Simulation summary

formula, symmetry, system, theory, remark, result, experimental value
RbLuSbI, R3m, at 4 GPa, GGA-PBE, -, harmonic average of the effective mass of holes over crystal directions 0.595 m_e, -
Cu2MgTe3, No. 156, -, PET-OMAD-S (machine-learned potential), -, ΔHf -0.19 eV atom⁻¹, -
Ag3LiSn2H4, No. 5, -, GGA-PBE, doubtful: it includes the strain energy of another functional's geometry, ΔHf 0.28 eV atom⁻¹, -
SnSi4C5, No. 160, +1.5% biaxial strain in the (0001) plane, GGA-PBEsol, -, harmonic average of the effective mass of holes over crystal directions 0.614 m_e; ΔE vs. the undeformed cell 7.703 meV per atom; half-trace of the in-plane stress tensor (compression negative) 7.122 GPa, -
Nb2ZrN3, No. 71, -2.4% biaxial strain in the (100) plane, LDA (VWN), -, DOS within ~0.2 eV of EF 0.401 states/eV per atom, -
SnInSr, No. 62, -, PBE+D3(BJ), -, theoretical band gap 0.00 eV, -
Ru2MoTi, No. 123, -, PET-OMAD-S (machine-learned potential), -, GH 104.5 GPa; aggregate Young's modulus Y (VRH) 275.1 GPa; C11 414.9 GPa; C12 129.3 GPa; C13 201.4 GPa; C33 355.9 GPa, -
GeSi2O6, No. 5, "+1.5% biaxial strain in the (100) plane, other dimensions held", GGA-PBE, doubtful, longest center-to-vertex distance in the O coordination polyhedron 1.770 Å, -
Mn2O3 (manganese(III) oxide), No. 206, -0.75% uniaxial strain along [001], GGA-PBEsol, -, magnetic moment 1.60 μ_B/atom, -
ScAlO3, R-3c, -, GGA-PBE, -, mean atomic volume 9.7 Å3/atom, ScAlO3 (Pnma): volume = 9.30 Å³/atom (diffraction)
Co2TiZrAs2, No. 115, -, PET-OMat-S+D3(BJ) (machine-learned potential), -, mean atomic volume 15.1 Å3/atom, -
Zn6B2C3O3, No. 25, -, LDA, -, DOS within ~0.4 eV of EF 0.190 states/eV per atom, -
GaAlNAs, P-6m2, -, SevenNet-0 (machine-learned potential), doubtful: it relaxed to a cell whose proportions differ from the given one's by over 8%, lowest optical phonon frequency at Γ (imaginary shown as negative) -264.5 cm^-1, -
BiSr4Sb, No. 65, -, MACE-MPA-0 (machine-learned potential), -, GH 17.86 GPa; aggregate Young's modulus Y (VRH) 43.96 GPa; maximum phonon frequency at Γ (simulation cell) 123.0 cm^-1; energy per atom referenced to the I4mm atomic arrangement 0.356 meV per atom, -
MnFeCo4Ni2, P3m1, "+2% biaxial strain in the (0001) plane, other dimensions held", WC, -, DOS within ~0.2 eV of EF 1.124 states/eV per atom; spin polarization near the Fermi level -34.89 %; highest spin moment of any atom 2.517 μ_B, -
LaScO3 (lanthanum scandate), No. 140, -, HSE06, -, theoretical band gap 4.71 eV, LaScO3 (Pnma): band gap = 6.0 eV (onset of optical conductivity)
SnSiGe2, No. 115, +1.2% uniaxial strain along [001], GFN1-xTB (tight binding), -, ΔE vs. the undeformed cell 0.653 meV per atom; uniaxial tensile stress (negative in compression) 0.703 GPa, -
Hf2N2O, No. 44, -, GGA-PBE, -, electron band mass 0.73 m_e, -
SnTiBa2O6, No. 225, -, TASK, -, theoretical min. direct gap 3.948 eV, -
rock-salt scandium monosulfide, -, +1% biaxial strain in the (001) plane, GGA-PBEsol, -, DOS within ~0.2 eV of EF 0.520 states/eV per atom; mean Fermi velocity ⟨vF⟩ 7.328 10⁵ m/s; ΔE vs. the undeformed cell 2.726 meV per atom; half-trace of the in-plane stress tensor (compression negative) 2.678 GPa, -
VCoSi2, No. 47, -, GGA-PBEsol, -, theoretical band gap 0.00 eV, -
ZrHfSn2O6, No. 123, -, SevenNet-l3i5 (machine-learned potential), without LO-TO splitting, highest optical phonon frequency at Γ 744 cm^-1, -
TaNaSe3, No. 161, -, BLYP, -, theoretical band gap 0.68 eV, -
Na2H2PCl, No. 6, -, PET-OMat-S (machine-learned potential), without LO-TO splitting, highest optical phonon frequency at Γ 2169 cm^-1, -